First-principles data

Crystal & Symmetry & System & measured & Method & Remark & Result \\
\hline
trigonal hafnium zirconium tantalum nitride (HfZr$_2$TaN$_4$) & P3m1, no. 156 & -0.5% (0001) biaxial strain & - & DFT (PBEsol) & - & average DOS within approximately ±0.4 eV of the Fermi level 0.320 states/eV per atom \\
HfZrRuN3 & P21/m & - & - & DFT (PBE) & - & average DOS within approximately ±0.4 eV of the Fermi level 0.329 states/eV per atom \\
trigonal molybdenum rhenium tin selenide (MoReSn$_2$Se$_8$) & P3m1, no. 156 & with the lattice vectors of MoReSn$_2$S$_8$ & - & DFT (PBEsol) & - & average DOS within approximately ±0.4 eV of the Fermi level 0.502 states/eV per atom \\
trigonal VSeTe & P3m1, no. 156 & - & - & DFT-LDA & - & average DOS within approximately ±0.4 eV of the Fermi level 0.749 states/eV per atom; spin polarization near the Fermi level -15.68 %; maximum atom-resolved spin moment 0.673 μ_B \\
Co3Sn2S2 & R-3m & spins ferromagnetic & Co3Sn2S2 (rhombohedral shandite-type, kagome Co layers, R-3m): ordered moment 0.32 μB (single crystal, for Co, 2 K, bulk magnetization) & DFT (PBE) & - & average DOS within approximately ±0.4 eV of the Fermi level 0.508 states/eV per atom; spin polarization near the Fermi level 23.25 %; maximum atom-resolved spin moment 0.341 μ_B \\
WRu3O8 & P2/m & - & - & r²SCAN+rVV10 & doubtful: the average over energy may be far from the value at the Fermi level itself, and can even change the other way & average DOS within approximately ±0.4 eV of the Fermi level 0.543 states/eV per atom \\
trigonal manganese iron oxide (Mn$_2$FeO$_3$) & P-3m1, no. 164 & - & - & RPBE & - & average DOS within approximately ±0.4 eV of the Fermi level 0.364 states/eV per atom; maximum atom-resolved spin moment 4.426 μ_B \\
rhombohedral Sc$_2$Ge$_3$Te$_6$ & R3m, no. 160 & - & - & DFT-LDA & - & average DOS within approximately ±0.4 eV of the Fermi level 0.242 states/eV per atom \\
cubic nickel chromium sulfide (NiCr$_2$S$_4$) & Fd-3m, no. 227 & - & NiCr2S4 (monoclinic, C2/m): ordered moment 2 μB (for Cr, neutron diffraction) & LDA (VWN) & - & average DOS within approximately ±0.4 eV of the Fermi level 0.575 states/eV per atom; spin polarization near the Fermi level 52.92 %; maximum atom-resolved spin moment 2.317 μ_B \\
Mo₃ReS₈ & P6̄m2, No. 187 & ε_biax = +1.5% in the (0001) plane & - & PBE+D3(BJ) & doubtful & average DOS within approximately ±0.4 eV of the Fermi level 0.268 states/eV per atom; spin polarization near the Fermi level 18.45 % \\
trigonal Ta$_2$W$_2$SSe$_7$ & P3m1, no. 156 & - & - & r²SCAN+D3(BJ)-ATM & - & average DOS within approximately ±0.4 eV of the Fermi level 0.333 states/eV per atom \\
hexagonal hafnium zirconium titanium nitride (HfZrTiN$_3$) & P-6m2, no. 187 & -0.5% (0001) biaxial strain & - & DFT-LDA & - & average DOS within approximately ±0.4 eV of the Fermi level 0.305 states/eV per atom \\
orthorhombic Ag$_2$Co$_2$AlGaO$_6$ & Pmm2, no. 25 & - & - & DFT (PBEsol) & not the ground state & average DOS within approximately ±0.4 eV of the Fermi level 0.427 states/eV per atom; spin polarization near the Fermi level -89.29 %; maximum atom-resolved spin moment 2.536 μ_B \\
monoclinic TaNbW$_2$ intermetallic & Pm, no. 6 & - & - & SCAN & - & average DOS within approximately ±0.4 eV of the Fermi level 0.679 states/eV per atom \\
monoclinic Sc$_6$C$_5$N & C2/m, no. 12 & - & - & optB88-vdW & - & average DOS within approximately ±0.4 eV of the Fermi level 0.588 states/eV per atom \\
WHf2SiO8 & P2 & - & - & DFT (PBEsol) & - & average DOS within approximately ±0.4 eV of the Fermi level 0.403 states/eV per atom \\
Zr3TiPt4Si4 & Pm & -1% biaxial strain in the (001) plane & - & DFT (PBEsol) & doubtful: the average over energy may be far from the value at the Fermi level itself, and can even change the other way & average DOS within approximately ±0.4 eV of the Fermi level 0.320 states/eV per atom \\
tetragonal Cd$_6$S$_3$Se$_2$Te & P4/mmm, no. 123 & at 2 gigapascals & - & PBE+D3(BJ) & doubtful & average DOS within approximately ±0.4 eV of the Fermi level 0.148 states/eV per atom \\
trigonal tantalum vanadium carbide (Ta$_5$VC$_6$) & P-3m1, no. 164 & +3% axial strain in the [11-20] direction & - & DFT (PBE) & - & average DOS within approximately ±0.4 eV of the Fermi level 0.379 states/eV per atom; strain energy 13.40 meV atom⁻¹; longitudinal stress in uniaxial tension (+) or compression (−) 13.58 GPa \\
hexagonal TaSiC$_2$ & P6$_3$mc, no. 186 & P3m1 ordering, 50% unlike pairs & - & DFT (PBE) & doubtful: the average over energy may be far from the value at the Fermi level itself, and can even change the other way & average DOS within approximately ±0.4 eV of the Fermi level 0.362 states/eV per atom \\
tetragonal Al$_2$Au intermetallic & I4/mcm, no. 140 & with the lattice vectors of Al$_2$Cu & - & DFT-LDA & - & average DOS within approximately ±0.4 eV of the Fermi level 0.276 states/eV per atom \\
TiTaWCo9 & P3m1 & +1.2% uniaxial strain along [0001] & - & revTPSS & - & average DOS within approximately ±0.4 eV of the Fermi level 0.938 states/eV per atom \\
orthorhombic tungsten chromium oxide (W$_3$CrO$_{12}$) & Pmmm, no. 47 & - & - & r2SCAN meta-GGA & - & average DOS within approximately ±0.4 eV of the Fermi level 0.338 states/eV per atom \\
monoclinic Pd$_2$Ni$_6$GeSi$_7$ & Pm, no. 6 & -2.25% axial strain in the [010] direction & - & MS2 & - & average DOS within approximately ±0.4 eV of the Fermi level 0.283 states/eV per atom \\
monoclinic NbWS$_3$Se & C2/m, no. 12 & +0.75% (100) biaxial strain & - & PBE+D3(BJ) & doubtful & average DOS within approximately ±0.4 eV of the Fermi level 0.460 states/eV per atom \\
orthorhombic Fe$_2$Tl intermetallic & Cmmm, no. 65 & - & - & BLYP & not the ground state & average DOS within approximately ±0.4 eV of the Fermi level 0.921 states/eV per atom; maximum atom-resolved spin moment 2.290 μ_B \\
TiRu2NbO8 & Cmmm & - & - & DFT (PBEsol) & - & average DOS within approximately ±0.4 eV of the Fermi level 0.530 states/eV per atom; spin polarization near the Fermi level -14.12 % \\
tetragonal Ba$_2$LaCu$_2$NbO$_8$ & P4/mmm, no. 123 & - & - & SCAN & doubtful & average DOS within approximately ±0.4 eV of the Fermi level 0.134 states/eV per atom \\
monoclinic CSi$_{11}$ & Cm, no. 8 & - & - & RPBE & - & average DOS within approximately ±0.4 eV of the Fermi level 0.077 states/eV per atom \\
MoCrAs4 & P2 & - & - & DFT-LDA & - & average DOS within approximately ±0.4 eV of the Fermi level 0.766 states/eV per atom; maximum atom-resolved spin moment 1.978 μ_B \\
trigonal titanium chromium nitride (TiCrN$_2$) & P3m1, no. 156 & - & - & RPBE & - & average DOS within approximately ±0.4 eV of the Fermi level 0.433 states/eV per atom; spin polarization near the Fermi level 10.22 %; maximum atom-resolved spin moment 2.335 μ_B \\
monoclinic NbAsP & Cm, no. 8 & -2.25% axial strain in the [010] direction & - & PW91 & - & average DOS within approximately ±0.4 eV of the Fermi level 0.157 states/eV per atom \\